Calculated properties

Formula, Space group, System, Functional, Result, experiment
magnesia, -, "(10-10) film, ~12 Å thick", DFT (PBEsol), unit-cell edge length a 3.494 Å; b-axis length 4.194 Å; avg. NN distance r_NN 1.996 Å; thickness d from the bottommost to the topmost atom 10.04 Å, -
cubic cadmium selenide, F-43m, "Mn_Cd, 25% Mn doping", DFT (PBEsol), "unit-cell edge length a 6.011 Å; doped-site bond distance d_avg, averaged over the 4 nearest neighbours 2.503 Å; ΔV_atom/V_atom -4.053 %", -
monoclinic ZrO2, P21/c, -, DFT (PBEsol), unit-cell edge length a 5.131 Å; b-axis length 5.215 Å; c 5.296 Å, "a = 5.148, b = 5.203, c = 5.316 Å (on the paper's own axes)"
phenacite-type germanium(IV) nitride, -, -, DFT-LDA, unit-cell edge length a 8.001 Å; c 3.064 Å, "a = 8.032, c = 3.078 Å (β)"
monoclinic W4Se5S3, Cm, "Bi_Se (site 3 of 5), 1 of 10 replaced", PBE+D3(BJ), "unit-cell edge length a 26.26 Å; b-axis length 3.234 Å; c 5.592 Å; doped-site bond distance d_avg, averaged over the 3 nearest neighbours 2.876 Å; ΔV_atom/V_atom 2.444 %", -
HfSnS2Te2, P3m1, "Bi substituting for Sn, under -0.5% of biaxial strain in the (0001) plane, 1 in 4", PBE+D3(BJ), "unit-cell edge length a 3.774 Å; c 12.79 Å; doped-site bond distance d_avg, averaged over the 6 nearest neighbours 2.897 Å; ΔV_atom/V_atom 0.646 %", -
orthorhombic Al4As3Sb, Pmm2, -, r2SCAN meta-GGA, unit-cell edge length a 4.101 Å; b-axis length 8.213 Å; c 5.797 Å, -
orthorhombic K3Na2Cl5, Immm, -, DFT (PBEsol), unit-cell edge length a 4.176 Å; b-axis length 6.062 Å; c 21.30 Å; D_calc 2.098 g/cm^3; avg. NN distance r_NN 2.904 Å; shortest interatomic distance 2.787 Å, -
B2 MgAu, -, -, r2SCAN meta-GGA, unit-cell edge length a 3.267 Å, a = 3.266 Å (CsCl type (B2))
orthorhombic barium disilicide, -, "P_Si (site 3 of 3), 1 of 16 replaced", DFT (PBE), "unit-cell edge length a 9.078 Å; b-axis length 6.720 Å; c 11.57 Å; doped-site bond distance d_avg, averaged over the 3 nearest neighbours 2.339 Å; ΔV_atom/V_atom -0.676 %", -
monoclinic Lu3InN4, C2/m, -, DFT (PBEsol), unit-cell edge length a 10.97 Å; b-axis length 3.334 Å; c 5.756 Å, -
Ni3Sn2Sb2, C2/m, -, DFT (PBEsol), unit-cell edge length a 12.10 Å; b-axis length 4.022 Å; c 5.301 Å; D_calc 8.769 g/cm^3; avg. NN distance r_NN 2.575 Å; lattice angle β of the conventional cell 105.4 °, -
zirconium monocarbide, -, "(001) film, ~9 Å thick", DFT (PBE), unit-cell edge length a 3.324 Å; avg. NN distance r_NN 2.300 Å; thickness d from the bottommost to the topmost atom 7.027 Å, -
orthorhombic WMoGe2Si2, Amm2, -, DFT (PBE), unit-cell edge length a 4.642 Å; b-axis length 4.647 Å; c 8.075 Å; D_calc 9.177 g/cm^3; avg. NN distance r_NN 2.648 Å; shortest interatomic distance 2.642 Å, -
rhombohedral calcium zirconium sulfide, R32, -, DFT (PBE), unit-cell edge length a 6.810 Å; c 17.98 Å; D_calc 3.138 g/cm^3; avg. NN distance r_NN 2.619 Å; mean nearest-neighbour (NN) distance of zirconium for a coordination number of 6 2.590 Å, -
tetragonal AgTlI2, I4/mcm, -, DFT (PBEsol), unit-cell edge length a 8.206 Å; c 7.574 Å; D_calc 7.372 g/cm^3; avg. NN distance r_NN 3.009 Å; mean nearest-neighbour (NN) distance of thallium for a coordination number of 14 3.745 Å, "a = 8.35, c = 7.66 Å (300 K, X-ray diffraction)"
In4Ga3AlN8, Pm, -, DFT (PBE), unit-cell edge length a 5.875 Å; b-axis length 3.376 Å; c 11.05 Å; D_calc 6.117 g/cm^3; avg. NN distance r_NN 2.012 Å; lattice angle β of the conventional cell 90.03 °, -
Bi2SeTe2, -, sheet, DFT (PBEsol), unit-cell edge length a 4.265 Å; avg. NN distance r_NN 3.037 Å; thickness d from the bottommost to the topmost atom 7.201 Å; mean nearest-neighbour (NN) distance of selenium for a coordination number of 6 3.073 Å, -
δ-titanium dihydride, Fm-3m, -, DFT (PBE), unit-cell edge length a 4.423 Å; D_calc 3.830 g/cm^3; avg. NN distance r_NN 1.915 Å; shortest interatomic distance 1.915 Å, "a = 4.46 Å (γ, face-centred cubic), density 3.75 g/cm³ (fcc)"
rhombohedral Ru4GeSi3, R3, -, DFT (PBEsol), unit-cell edge length a 6.658 Å; c 8.254 Å, -
ScCuSi, P31m, "Ta substituting for Sc, 1 in 9", DFT (PBEsol), "unit-cell edge length a 6.293 Å; c 3.892 Å; doped-site bond distance d_avg, averaged over the 15 nearest neighbours 2.936 Å; ΔV_atom/V_atom -1.376 %", -
AgCrSSe, R3m, -, DFT (PBE), unit-cell edge length a 3.652 Å; c 20.72 Å, -
orthorhombic Au2PbP2, Cmcm, "Al_Pb, 16.7% Al doping", DFT (PBE), "unit-cell edge length a 3.282 Å; b-axis length 11.50 Å; c 11.32 Å; doped-site bond distance d_avg, averaged over the 9 nearest neighbours 3.125 Å; ΔV_atom/V_atom -1.380 %", -
monoclinic WVO4, P21, -, r2SCAN meta-GGA, unit-cell edge length a 5.479 Å; b-axis length 4.746 Å; c 5.510 Å; D_calc 7.919 g/cm^3; avg. NN distance r_NN 1.926 Å; lattice angle β of the conventional cell 119.0 °, -
orthorhombic Mg7S6Se, Imm2, "Sb_S (site 2 of 3), 8.33% Sb doping", r2SCAN meta-GGA, "unit-cell edge length a 4.044 Å; b-axis length 28.75 Å; c 5.733 Å; doped-site bond distance d_avg, averaged over the 4 nearest neighbours 2.782 Å; ΔV_atom/V_atom 3.210 %", -
monoclinic HfZrNbS6, Cm, "P_S (next to 1 Nb and 2 Zr), 8.33% P doping", PBE+D3(BJ), "unit-cell edge length a 12.87 Å; b-axis length 3.512 Å; c 8.344 Å; doped-site bond distance d_avg, averaged over the 3 nearest neighbours 2.521 Å; ΔV_atom/V_atom -0.133 %", -
cubic cesium hexaiodostannate(IV), Fm-3m, "Ti_Sn, 1 of 4 replaced", DFT (PBE), "unit-cell edge length a 11.99 Å; doped-site bond distance d_avg, averaged over the 6 nearest neighbours 2.779 Å; ΔV_atom/V_atom -1.364 %", -
Be2Cu, Fd-3m, "Ni substituting for Cu, 1 in 8", DFT (PBE), "unit-cell edge length a 5.987 Å; doped-site bond distance d_avg, averaged over the 16 nearest neighbours 2.489 Å; ΔV_atom/V_atom -0.877 %", -
Cu3Ti-type Cu3Sn, -, "Ag_Cu (site 1 of 2), 8.33% Ag doping", DFT (PBEsol), "unit-cell edge length a 4.294 Å; b-axis length 5.545 Å; c 4.784 Å; doped-site bond distance d_avg, averaged over the 12 nearest neighbours 2.773 Å; ΔV_atom/V_atom 2.790 %", -
orthorhombic TaNb4N5, Amm2, "Zr_Nb (site 1 of 4), 25% Zr doping", DFT (PBEsol), "unit-cell edge length a 2.863 Å; b-axis length 2.964 Å; c 25.69 Å; doped-site bond distance d_avg, averaged over the 6 nearest neighbours 2.280 Å; ΔV_atom/V_atom 2.365 %", -
trigonal Ga2AlAs3, P3m1, "Si_Ga (site 1 of 2), 1 of 8 replaced", r2SCAN meta-GGA, "unit-cell edge length a 4.026 Å; c 9.775 Å; doped-site bond distance d_avg, averaged over the 4 nearest neighbours 2.407 Å; ΔV_atom/V_atom 0.310 %", -
CoFe, -, "(100) film, ~8 Å thick", DFT (PBE), unit-cell edge length a 4.004 Å; b-axis length 4.046 Å; avg. NN distance r_NN 2.398 Å; thickness d from the bottommost to the topmost atom 7.008 Å, -